- Mg4Ag6InHg (P2/m): r2SCAN lattice constant a 5.786 Å, lattice constant b 4.670 Å, lattice constant c 8.162 Å, density 7.979 g/cm³, mean distance to the nearest neighbour 2.838 Å, β of the conventional cell 90.73 °
- ilmenite-type NiTiO3, Ta_Ni, 1 in 8: r2SCAN+rVV10 (remark: not the ground state) net spin moment of the cell 11 μB, largest spin moment on one atom 1.598 μB
- Hf4ZrS6Se4 (P3m1): HSE06+D3(BJ) computed widest gap near the Fermi level 1.258 eV, computed gap between filled and empty levels 1.258 eV
- AgZnPO4 (100) surface (I-4), 5.1 Å film: HSE06 mean distance to the nearest neighbour 1.676 Å, distance between the film's outermost nuclei 4.766 Å, shortest distance between two atoms 1.500 Å
- YSc2Pd4In (R-3m), (10-10) surface, 5.4 Å film: MS-PBEl work function 3.4 eV
- Cd3Se2Te (Cc), (010) surface, 3.8 Å film: r2SCAN surface energy 0.3 J/m²
- Hf6ZnSn2, (10-10)-oriented film, about 13 Å thick (on the ordered crystal's own axes), with In for the outermost Sn: HSE06 (remark: doubtful: the average over energy may be far from the value at the Fermi level itself, and can even change the other way) density of states within about 0.2 eV of the Fermi level 0.856 states/eV per atom
- La2NBi (P4/nmm), (100) surface, 4.8 Å film: r2SCAN+SOC electron affinity 2.3 eV
- Ga5Sb2AsSe3 (Pmm2): r2SCAN bulk modulus 40 GPa
- Al (001) surface (P4_132), 10.4 Å film: r2SCAN+D4 work function 4.1 eV [expt.: Al (fcc, Fm-3m): work function = 4.41 eV ((001) face)]
- Mg7NiO8 (P4/mmm), Cu_Mg (site 3 of 4), 1 in 28: r2SCAN+rVV10 (remark: doubtful) net spin moment of the cell 7 μB, largest spin moment on one atom 1.682 μB
- VMo (Fd-3m), neutral Mo vacancy, 32-atom cell: WC density of states within about 0.4 eV of the Fermi level 1.009 states/eV per atom
- Ni5In2Sn (Cmmm): PBEsol (remark: doubtful: the average over energy may be far from the value at the Fermi level itself, and can even change the other way) density of states within about 0.4 eV of the Fermi level 0.629 states/eV per atom
- Mg3Nb6O11 (P-3m1), Ge_Mg (6-fold site), 1 in 6: PET-OMAD-S+D3(BJ) (machine-learned potential) substitution energy 4.6 eV
- Ni5AsTe2 (I4/mmm), 2D form, 1 layer: rMS-RPBEl computed band gap 0.0 eV
- RbSnInCl6 (11-20) surface (P312), 10.6 Å film: r2SCAN ionization potential 7.0 eV
- chalcopyrite CdGeP2 (I-42d), Pd_Ge, 6.25% Pd: HSE06 computed widest gap near the Fermi level 0.647 eV, net spin moment of the cell 2 μB, largest spin moment on one atom 0.496 μB [expt.: undoped CdGeP2 (I-42d): band gap = 1.8 eV]
- CoPSe (Pca2_1): HISS computed band gap 2.1 eV
- Nb4W3Mo4, (110) film, about 9 Å thick (on the ordered crystal's own axes), with Ta for the outermost W: HSE06 work function 4.2 eV
- MgRhCoSi (F-43m), (110) surface, 8.2 Å film: LDA (remark: doubtful: it includes the strain energy of another functional's geometry) surface energy 1.8 J/m²
- RuRh4Pt4 (100) surface (I4/mmm), 16.3 Å film: r2SCAN+SOC density of states within about 0.2 eV of the Fermi level 1.417 states/eV per atom
- HfW3C4 (010) surface (C2/m), 4.7 Å film: r2SCAN surface energy 3.0 J/m²
- SrCaMgP2, (110) film, about 8 Å thick (on the ordered crystal's own axes), with Cd for the outermost Ca: MGGAC electron affinity 2.5 eV
- PdCu4Zn5, (110)-oriented film, about 8 Å thick: SG4 (remark: doubtful) density of states within about 0.2 eV of the Fermi level 0.414 states/eV per atom
- TaCoNiAl (F-43m), (110) surface, 4.2 Å film: SOGGA (remark: doubtful: it includes the strain energy of another functional's geometry) surface energy 2.4 J/m²
- B5N3P2 (R3m): evGW0@r2SCAN computed widest gap near the Fermi level 0.883 eV, computed gap between filled and empty levels 0.883 eV
- Ti3GeN2 (P6_3/mmc), C_N, 1 in 16: r2SCAN density of states within about 0.4 eV of the Fermi level 0.444 states/eV per atom
- BaAgCuSe2 (Cmme): r2SCAN volume 24 Å³ per atom
- Ca4YSe5 (110) surface (I4/mmm), 11.6 Å film: PBEsol surface energy 0.5 J/m²
- CaAs2 (Pnma), Te_As (7-fold site), 1 in 16: LDA (remark: doubtful: it includes the strain energy of another functional's geometry) substitution energy 0.3 eV
- Sn3Ge4Si5 (P1), V_Si⁰ (next to 2 Ge, 1 Si and 1 Sn), 24-atom cell, from the pure elements: r2SCAN formation energy 1.9 eV
- Si2GeSn (Ama2): HSE06 computed gap between filled and empty levels 0.060 eV